Calculated properties

* Na2MgSiO4 (Pc, #7): AMSET (on r2SCAN's bands) μn (photodiode) 39.8 cm²/(V s), μh (photodiode) 0.7 cm²/(V s)
* ordered Mg0.2Hg0.8Se (110) surface (I-4, #82): r2SCAN+rVV10 (remark: perhaps lowered by a distortion) surface energy per unit area 0.4 J m⁻²
* Sr4MnTi3O12 (R-3m, #166): r2SCAN+U magnetization M 0.0 μB/atom
* Ba3Si2B6O16 (P-1): DFT-r2SCAN bulk modulus B0 87 GPa
* Sc3Mo4 (R-3m, #166): DFT-r2SCAN calculated electronic band gap 0.0 eV
* Sr6Fe(CN2)2N3 (110) surface (P2_12_12, #18): DFT-r2SCAN (remark: may be polar) surface energy per unit area 0.8 J m⁻²
* Sr3ZnIn (P21/m), spin-orbit: if heavy: phonons alone in r2SCAN, at 300 K phonon-limited electrical resistivity at 300 K 89.71 μΩ-cm, r2SCAN electron mean free path at 300 K, including any spin-orbit correction 3.7 nm
* B6P (R-3m): DFT-HSE06 calculated smallest direct gap 3.49 eV
* AgZn2InTe4 (I-42m, #121): HSE06 with independent particles, at long wavelengths HSE06 independent-particle birefringence in the long-wavelength limit 0.006, HSE06 independent-particle refractive index in the long-wavelength limit 2.75
* Ca2Ru3O8 (C2/m): DFT-HSE06 mean free path above which phonons carry half of the heat at 300 K (Boltzmann transport, HSE06) 42.6 nm, relative weight of the four-phonon channel in the scattering of phonons that carry heat, from HSE06-based Boltzmann transport at 300 K 2.9 %, increase in lattice thermal conductivity on isotopic purification at 300 K (HSE06) 1.86 %
* Th3N4 (R-3m): r2SCAN+rVV10 density 10.60 g/cm^3, energy relative to competing phases -227 meV/atom, E_coh per atom 7.36 eV/atom [lab value: density = 10.54 g/cm³ (Al4C3 type, 298 K, X-ray density, X-ray powder diffraction)]
* ordered Mg0.2Zn0.8Se (I-4, #82): a symmetry test for polarity (on r2SCAN's structure) intrinsic coercive electric field Ec 0 MV/cm
* Zr3O3N2 (Cmcm): DFT-HSE06 calculated smallest direct gap 4.22 eV, calculated SOC-corrected band gap 4.09 eV
* orthorhombic copper cadmium germanium sulfide: DFT-r2SCAN modulus of rigidity 30 GPa, E 79 GPa
* NbSe2Br2 (P-1, #2): derived from AMSET without the carriers' screening of phonons (r2SCAN's bands fitted to HSE06's, with spin-orbit coupling), and from the phonons' Boltzmann equation (r2SCAN+rVV10) ZT_max (p-type, T = 600 K, κph scaled from 300 K) 0.121
* Nb2Ru6B (Fm-3m, #225): DFT-r2SCAN magnetization M 0.0 μB/atom
* Y2ZrO5 (C2/c, #15): DFT-r2SCAN E_f -3.8 eV/atom
* Sr4CaO5 (C2/m): r2SCAN0 ε(0) 16
* FeGa2O4 (Imma), start: HSE06: DFT (HSE06) bandgap of the HSE06 calculation used as input to G0W0 1.28 eV
* Ca2GeS4 (Pnma, #62): DFT-r2SCAN cell volume per atom 25 A^3/atom
* ordered ZnTe0.5Se0.5 (P-4m2, #115): Boltzmann equation in r2SCAN+rVV10 Wigner coherence term as a fraction of the total lattice thermal conductivity at 300 K (r2SCAN, Boltzmann transport) 0.44 %, max/min LTC anisotropy at 300 K (DFT-r2SCAN + BTE) 1.09, lowest directional κL at 300 K (r2SCAN, phonon BTE) 12.38 W/(m·K), mean relative phonon linewidth at 300 K (BTE, r2SCAN) 1.12 %, κl,avg (300 K, phonon BTE, r2SCAN) 13.10 W/(m·K), direction-averaged lattice thermal conductivity κL for 20 nm grains at 300 K from dispersion-corrected r2SCAN 3.03 W/(m·K)
* Al2SiSe (I-42d): r2SCAN with the gap of HSE06, with independent particles film extinction coefficient at 193 nm 2.51, film RI at 193 nm 1.55
* PdTeIBr (P-1, #2): rev-vdW-DF2 E_f -0.3 eV/atom
* Mn5C2 (C2/c, #15): r2SCAN+rVV10 density 6.94 g/cm^3, E_coh per atom 4.71 eV/atom, DOS(EF) 0.37 per eV per atom [lab value: density = 7.36 g/cm³ (X-ray)]
* LaTiTaO6 (Pna2_1, #33): DFT-HSE06 calculated smallest direct gap 4.59 eV
* Sc2Zr2O7 (Fd-3m), (210) surface: DFT-r2SCAN (remark: perhaps lowered by a distortion) surface energy per unit area 0.8 J m⁻²
* M'-yttrium tantalate (P2/c, #13): DFT-r2SCAN modulus of rigidity 76 GPa, E 197 GPa [lab value: YTaO4 (P2/c): Young's modulus = 182 GPa (film, nanoindentation)]
* ZnBeO2 (Pna2_1, #33), temperature: 300: DFT-r2SCAN largest principal value of the r2SCAN BTE lattice thermal conductivity tensor at 300 K 24.08 W/(m·K), mean κ_lat at 300 K with no phonon–isotope scattering (r2SCAN phonon BTE) 24.06 W/(m·K), four-phonon (4ph) share of scattering among the phonons responsible for heat transport at 300 K from the Peierls–Boltzmann equation in r2SCAN 4.0 %, mean free path above which phonons carry half of the heat at 300 K (Boltzmann transport, r²SCAN) 201.9 nm, κph,a (300 K, r2SCAN BTE) 20.73 W/(m·K), lattice thermal conductivity along the b axis at 300 K (BTE, r2SCAN) 23.94 W/(m·K)
* Ru2Si (210) surface (Pnma, #62): r2SCAN+rVV10 surface energy per unit area 2.6 J m⁻²
* SrRhBe (P4/nmm): isotropic Eliashberg theory in r2SCAN superconducting critical temperature Tc from the isotropic Eliashberg equations 0.0 K
* sulvanite-type copper vanadium selenide: derived from AMSET without the carriers' screening of phonons (r2SCAN's bands fitted to HSE06's, with spin-orbit coupling), and from the phonons' Boltzmann equation (r2SCAN+rVV10) n-type zT_max at 600 K with κ_lat extrapolated from 300 K 0.299
* Y3S4 (R3m, #160): DFT-r2SCAN energy width ΔE of the transparent range above the lowest plasmon resonance 0.01 eV, spectral bandwidth of optical hyperbolicity 0.79 eV, C*ab 9, lightness L* 48, CIELAB a* 3, b* -8